K2PuCl6 (C2/m): theory against experiment

Volume. Calculations give 29.19 Å³/atom with r2SCAN+rVV10, 31.19 Å³/atom with r2SCAN+U, 33.72 Å³/atom with DFT-HSE06, 30.33 Å³/atom with DFT-r2SCAN, 30.01 Å³/atom with DFT-PBEsol, 33.99 Å³/atom with MACE-MPA-0 (machine-learned potential) and 33.9 Å³/atom with PET-OMat-S (machine-learned potential). Experiment gives 31.14 Å³/atom (diffraction).